When Pd₃Rh (space group Pm-3m) (in the unit cell of Pd₃Ag) is calculated with MACE-MPA-0 (machine-learned potential) (remark: without LO-TO splitting), the maximum zone-center phonon frequency (no LO-TO splitting) is 170 cm-1.
We ran DFT-r2SCAN on Ir₂Hg₅ (space group C2/m) (remark: without LO-TO splitting) and found that its maximum zone-center phonon frequency (no LO-TO splitting) is 173 cm-1.
We ran DFT-r2SCAN on Y₂Sc₂Se₃S (space group Pm) (remark: without LO-TO splitting) and found that its maximum zone-center phonon frequency (no LO-TO splitting) is 324 cm-1.
We ran DFT-PBEsol on InGaP₂ (space group R3m) (remark: without LO-TO splitting) and found that its maximum zone-center phonon frequency (no LO-TO splitting) is 365 cm-1. Experiment gives InGaP2 (alloy, F-43m) a highest zone-centre phonon of 372 cm⁻¹ (infrared transmission).
We ran DFT-r2SCAN on KMgCuSe₂ (space group P2/c) (at p = 4 GPa) (remark: without LO-TO splitting) and found that its maximum zone-center phonon frequency (no LO-TO splitting) is 387 cm-1.
When BaAu2In2 (space group I4/mmm) is calculated with HSE12s (remark: without LO-TO splitting), the maximum zone-center phonon frequency (no LO-TO splitting) is 134 cm-1.
When In₃GaPAs₃ (space group Amm2) is calculated with DFT-HSE06 (remark: without LO-TO splitting), the maximum zone-center phonon frequency (no LO-TO splitting) is 304 cm-1.
We ran DFT-PBEsol on Hg4Cd3Se2Te5 (space group R3m) (on the lattice of Hg4Zn3Se2Te5) (remark: without LO-TO splitting) and found that its maximum zone-center phonon frequency (no LO-TO splitting) is 200 cm-1.
We ran DFT-r2SCAN on Sc₃RuAg₂ (space group P4/mmm) (+2% uniaxial strain parallel to [001]) (remark: without LO-TO splitting) and found that its maximum zone-center phonon frequency (no LO-TO splitting) is 286 cm-1.
When CdZn₅S₆ (space group R3m) is calculated with DFT-PBEsol (remark: without LO-TO splitting), the maximum zone-center phonon frequency (no LO-TO splitting) is 345 cm-1.
When MoFeCoSi (space group F-43m) is calculated with PET-OMat-S (machine-learned potential) (remark: without LO-TO splitting), the maximum zone-center phonon frequency (no LO-TO splitting) is 278 cm-1.
When Cd2Sn2S3Se (space group Cm) is calculated with DFT-r2SCAN (remark: without LO-TO splitting), the maximum zone-center phonon frequency (no LO-TO splitting) is 229 cm-1.
When GaAl₃N₃As (space group P3m1) (-2.4% equibiaxial strain in (0001), other strain components zero) is calculated with DFT-r2SCAN (remark: without LO-TO splitting), the maximum zone-center phonon frequency (no LO-TO splitting) is 766 cm-1.
When ZrSi₂C₃ (space group Imm2) (under biaxial strain of -3.6% in the (100) plane) is calculated with DFT-PBEsol (remark: without LO-TO splitting), the maximum zone-center phonon frequency (no LO-TO splitting) is 848 cm-1.
We ran PET-OMat-S (machine-learned potential) on Zr₂Co₃Al (space group R-3m) (remark: without LO-TO splitting) and found that its maximum zone-center phonon frequency (no LO-TO splitting) is 433 cm-1.
When ZrNbSi₂As₂ (space group P4mm) is calculated with DFT-HSE06 (remark: without LO-TO splitting), the maximum zone-center phonon frequency (no LO-TO splitting) is 382 cm-1.